We ran SevenNet-0 (machine-learned potential) on K4P3Br3 (space group Cm) (at 1.5 GPa) and found that its mean atomic volume is 34.0 Å³ per atom. When CoAl3 (space group P4/mmm) (uniaxial strain ∥ [100]: +2.4%) is calculated with EAM (force field), the mean atomic volume is 15.3 Å³ per atom. When CsRbCuInCl6 (space group F-43m) is calculated with DFT-LDA, the mean atomic volume is 24.2 Å³ per atom. We ran DFT (PBEsol) on RuSi2 (space group Fm-3m) and found that its mean atomic volume is 14.9 Å³ per atom. We ran Stillinger-Weber (force field) on CdZnSSe (space group Pmm2) (0.5 GPa) and found that its mean atomic volume is 23.6 Å³ per atom. When Fe4C2AsCl (space group P-6m2) is calculated with SevenNet-0 (machine-learned potential), the mean atomic volume is 11.6 Å³ per atom. We ran PET-OMat-S (machine-learned potential) on MgInB2C2 (space group Pmm2) and found that its mean atomic volume is 12.0 Å³ per atom. We ran MACE-MPA-0 (machine-learned potential) on hematite (iron(III) oxide) (ε_biax = +1.5% in the (0001) plane) and found that its mean atomic volume is 11.1 Å³ per atom. As measured, unstrained Fe2O3 (R-3c) has a volume of 10.06 Å³/atom (diffraction). We ran r²SCAN+rVV10 on 1T-titanium diselenide and found that its mean atomic volume is 22.1 Å³ per atom. As measured, it has a volume of 21.60 Å³/atom (diffraction). We ran DFT (PBE) on Cs3NbAl2B3 (space group P-62m) and found that its mean atomic volume is 25.6 Å³ per atom. We ran PET-OMat-S (machine-learned potential) on HgGeO3 (space group R32) (6 GPa) and found that its mean atomic volume is 11.8 Å³ per atom. We ran PET-OMat-S (machine-learned potential) on RuNiAl4 (space group R-3m) (ε_biax = +2% in the (10-10) plane) and found that its mean atomic volume is 16.4 Å³ per atom. When HgSiSb2 (space group R3m) is calculated with DFT (PBE), the mean atomic volume is 32.1 Å³ per atom. We ran PET-OMat-S (machine-learned potential) on simple cubic antimony and found that its mean atomic volume is 29.6 Å³ per atom. When it is measured, the volume is 31.55 Å³/atom (diffraction). When TaVS5 (space group Pmm2) (at 6 GPa) is calculated with SevenNet-l3i5 (machine-learned potential) (remark: doubtful), the mean atomic volume is 19.2 Å³ per atom. We ran PBE+D3(BJ) on Ga2TeSe (space group P-3m1) (uniaxial strain ∥ [0001]: -2.4%) and found that its mean atomic volume is 26.7 Å³ per atom. We ran DFT (PBE) on rock-salt calcium sulfide and found that its mean atomic volume is 23.2 Å³ per atom. When it is measured, the volume is 23.03 Å³/atom (diffraction). We ran DFT-LDA on RbCdScN2 (space group P-4m2) and found that its mean atomic volume is 19.9 Å³ per atom. We ran DFT (PBEsol) on Hf2TiMoC4 (space group C2/m) (uniaxial strain ∥ [010]: -0.5%) and found that its mean atomic volume is 11.1 Å³ per atom. We ran DFT (PBEsol) on Sc2InGaO6 (space group R3) and found that its mean atomic volume is 11.3 Å³ per atom. When PtCu5 (space group C2/m) (uniaxial strain ∥ [001]: -0.5%) is calculated with MEAM (force field), the mean atomic volume is 12.4 Å³ per atom. We ran DFT (PBE) on rock-salt strontium sulfide and found that its mean atomic volume is 27.7 Å³ per atom. In experiments on it, the volume is 27.26 Å³/atom (diffraction). When scandium tantalate (space group P-4m2) (10 GPa) is calculated with PET-OMAD-S (machine-learned potential), the mean atomic volume is 9.9 Å³ per atom. When Hf4SSe7 (space group Cm) (ε_biax = -2.4% in the (100) plane) is calculated with MACE-MPA-0+D3(BJ) (machine-learned potential), the mean atomic volume is 22.7 Å³ per atom. When CsCl-type cobalt monosilicide (ε_biax = +2.4% in the (111) plane) is calculated with DFT-LDA, the mean atomic volume is 10.4 Å³ per atom. When NaFeNb2O6 (space group P4/mmm) (5 GPa) is calculated with DFT (PBE), the mean atomic volume is 12.2 Å³ per atom. When HfSiGe2 (space group Pm) is calculated with DFT-LDA (remark: doubtful), the mean atomic volume is 20.0 Å³ per atom. When HgZnSTe (space group P3m1) (ε_biax = -0.75% in the (0001) plane) is calculated with r2SCAN meta-GGA, the mean atomic volume is 27.0 Å³ per atom. We ran PET-OMat-S (machine-learned potential) on Ga5InAs6 (space group P3m1) and found that its mean atomic volume is 24.8 Å³ per atom. When Ge2STe (space group Cm) (+1.2% uniaxial strain along [100]) is calculated with rev-vdW-DF2, the mean atomic volume is 25.2 Å³ per atom. When half-Heusler NbCoSb (space group F-43m) (+1.6% biaxial strain in the (001) plane) is calculated with DFT (PBEsol), the mean atomic volume is 17.4 Å³ per atom. When Li6PAs (space group P-6m2) (ε_biax = +1.5% in the (10-10) plane) is calculated with AM05, the mean atomic volume is 15.9 Å³ per atom.